First-principles data

We ran r²SCAN on cubic Ge1 O3 Sn1 (Pm-3m, cubic) and found that its calculated smallest direct gap is 2.730 eV.
We ran MS-PBEl on monoclinic Al8 C2 O1 S7 (Cm, monoclinic) and found that its electron band mass is 0.35 m_e.
When GaAlNSb (Pmc21) is calculated with r²SCAN, the density of electronic states g(E) within roughly 0.2 eV on either side of the Fermi level is 0.185 states/eV per atom, the Voigt–Reuss–Hill shear modulus is 43.62 GPa, the modulus of elasticity (Hill average) is 112.7 GPa, the polycrystalline Poisson's ratio ν (Hill average) is 0.292, the longitudinal sound speed in the polycrystalline material is 5.322 km s⁻¹ and the polycrystalline shear wave velocity is 2.883 km s⁻¹.
We ran HSE on monoclinic Al2 Ba1 Ca1 O5 (Cm, monoclinic) and found that its calculated smallest direct gap is 4.487 eV and its median optical excitation energy is 11.24 eV.
When RhCo7 (Fm-3m) is calculated with GGA-PBEsol, the lattice parameter a is 7.044 Å, the density is 9.796 g cm⁻³, the average nearest-neighbor distance is 2.490 Å, the distance from rhodium to the closest atom in its first coordination shell is 2.490 Å and the first-shell Rh bond distance (max.) is 2.490 Å.
When monoclinic Au2 Ge1 Se3 (Cm, monoclinic) is calculated with r²SCAN, the density of electronic states g(E) within roughly 0.4 eV on either side of the Fermi level is 0.274 states/eV per atom.
When monoclinic Al3 Ga3 P2 Sb4 (Cm, monoclinic) is calculated with r²SCAN, the lattice parameter a is 7.257 Å, the unit-cell parameter b is 12.56 Å, the c-axis lattice parameter is 7.262 Å, the density is 4.463 g cm⁻³, the average nearest-neighbor distance is 2.486 Å and the lattice parameter β (conventional cell) is 109.4 °.
When tetragonal Hf1 Sc1 Sn1 (P4/nmm, tetragonal) is calculated with r²SCAN, the atomic volume is 23.3 Å³/atom.
We ran GGA-PBEsol on tetragonal Ni2 Si2 U1 (P4/nmm, tetragonal) and found that its optical reflectivity at a wavelength of 589 nm is 53.73 %, its RI at 589 nm is 2.995, its extinction coefficient k at 589 nm is 3.151, its RI at 193 nm is 2.182, its extinction coefficient k at 193 nm is 2.205 and its lowest zone-centre optic mode frequency (negative when imaginary) is 56.60 cm-1.
When RbBeP (P63/mmc) is calculated with r²SCAN, the electron band mass is 0.37 m_e.
We ran EAM (force field) on rhombohedral Al4 Co1 Cu2 (R-3m, rhombohedral) (remark: doubtful: it relaxed to a cell whose proportions differ from the given one's by over 8%) and found that its lowest zone-centre optic mode frequency (negative when imaginary) is 49.69 cm-1.
When triclinic Br2 Cu1 Fe1 I2 (P1, triclinic) (ε_biax = +1% in the (010) plane) is calculated with SCAN0, the maximum local spin moment is 3.978 μB.
We ran r²SCAN on A15 Nb3Pt (Pm-3n, cubic) and found that its lattice parameter a is 5.171 Å, its density is 11.38 g cm⁻³, its average nearest-neighbor distance is 2.662 Å, its distance from platinum to the closest atom in its first coordination shell is 2.891 Å and its first-shell Pt bond distance (max.) is 2.891 Å. When it is measured, a = 5.154 Å (polycrystal, X-ray Debye-Scherrer) and the density is 11.5 g/cm³.
When tetragonal H5 Rb2 Ti1 (P4/mmm, tetragonal) is calculated with GGA-PBEsol, the net magnetization is 0.12 Bohr magnetons per atom.
When triclinic C8H12P4 (P-1, triclinic) is calculated with rVV10, the lattice parameter a is 5.590 Å, the unit-cell parameter b is 6.575 Å, the c-axis lattice parameter is 8.301 Å, the density is 1.322 g cm⁻³, the average nearest-neighbor distance is 1.265 Å and the distance from carbon to the closest atom in its first coordination shell is 1.096 Å.
We ran revTPSS on orthorhombic Li1 Mo1 O1 P1 (Pmma, orthorhombic) (ε_biax = -1.2% in the (100) plane) and found that its calculated energy gap is 0.00 eV.
When B11 TiAg (P4/nmm) (+1.6% uniaxial strain along [110]) is calculated with HLE17 (remark: doubtful), the Fermi-surface average of v_F is 2.583 10⁵ m/s.
When cubic Al1 N1 Ti3 (Pm-3m, cubic) (+1.2% uniaxial deformation along [001]) is calculated with HSE, the calculated energy gap is 0.00 eV.
When tetragonal ordered Cd0.8Zn0.2Se (I-4, tetragonal) is calculated with SCAN0, the calculated smallest direct gap is 2.411 eV.
We ran r2SCAN+rVV10 on triclinic C9H5N (P-1, triclinic) (at p = 2 GPa) and found that its atomic volume is 9.5 Å³/atom. As measured, C9H5N (P-1) at ambient pressure has a volume of 11.57 Å³/atom (173 K, diffraction).
We ran LDA+U on Sr2CoZnO2S2 (P3m1) and found that its net magnetization is 0.38 Bohr magnetons per atom.
We ran r²SCAN on tetragonal Fe1 Mn3 Si4 Y2 (P-4m2, tetragonal) (shear strain of +1.5% between the [001] and [110] directions) (remark: doubtful: the run may have ended in a false, metastable or unconverged electronic or spin state) and found that its net magnetization is 0.76 Bohr magnetons per atom.
When cubic CmPt2 (Fd-3m, cubic) (at p = 3 GPa) is calculated with N12, the density of electronic states g(E) within roughly 0.2 eV on either side of the Fermi level is 0.549 states/eV per atom, the spin polarization P close to the Fermi level is -23.31 % and the maximum local spin moment is 6.624 μB.
We ran GGA-PBEsol on BaSrRhH5 (Imm2) (-1.2% uniaxial strain along [100]) (remark: doubtful) and found that its harmonic average of the effective mass of holes over crystal directions is 1.198 m_e.
When monoclinic As1 Cu1 Li1 Rb1 (P21/m, monoclinic) (ε_biax = +3% in the (001) plane) is calculated with GGA-PBEsol, the electron band mass is 0.29 m_e.
We ran r²SCAN on rhombohedral ordered Ti0.5Hf0.5N (R-3m, rhombohedral) (at p = 2 GPa) and found that its density of electronic states g(E) within roughly 0.2 eV on either side of the Fermi level is 0.386 states/eV per atom and its Fermi-surface average of v_F is 6.522 10⁵ m/s.
When tetragonal Cr1 F6 Hf1 (I4/mmm, tetragonal) (at p = 3 GPa) is calculated with N12, the maximum local spin moment is 3.668 μB, the E_MCA (positive: easy axis, negative: easy plane) is 0.156 meV/atom, the magnetocrystalline anisotropy energy density (positive for an easy axis) is 1.531 MJ/m³ and the orbital magnetic moment of the most magnetic element is -0.059 μB.
When trigonal Hf1 S8 Sn1 Ti2 (P3m1, trigonal) (at p = 1 GPa) is calculated with r2SCAN+D3(BJ), the harmonic average of the effective mass of holes over crystal directions is 0.904 m_e.
When antifluorite Mg2Sn (Fm-3m) is calculated with r²SCAN, the Voigt–Reuss–Hill shear modulus is 36.36 GPa, the modulus of elasticity (Hill average) is 86.59 GPa, the c11 is 88.53 GPa, the c12 is 25.69 GPa and the c44 is 40.09 GPa. Measurements on Mg2Sn (Fm-3m) find a shear modulus of 34.2 GPa (single crystal, isotropic average of measured single-crystal elastic constants), a C11 of 82.4 GPa (sound velocities), a C12 of 20.8 GPa (sound velocities) and a C44 of 36.6 GPa.
When tetragonal Co1 Pd1 Pt1 Si3 (P4mm, tetragonal) (at p = 20 GPa) is calculated with GGA-PBEsol, the density of electronic states g(E) within roughly 0.2 eV on either side of the Fermi level is 0.464 states/eV per atom.
We ran HSE on orthorhombic potassium peroxide (KO) (Cmce, orthorhombic) (-1.5% uniaxial deformation along [100]) and found that its first-shell O bond distance (max.) is 1.491 Å and its mean transverse normal strain is 0.439 %.
We ran LDA on tetragonal Mo6 Nb1 Ti1 (P4/mmm, tetragonal) and found that its calculated energy gap is 0.00 eV.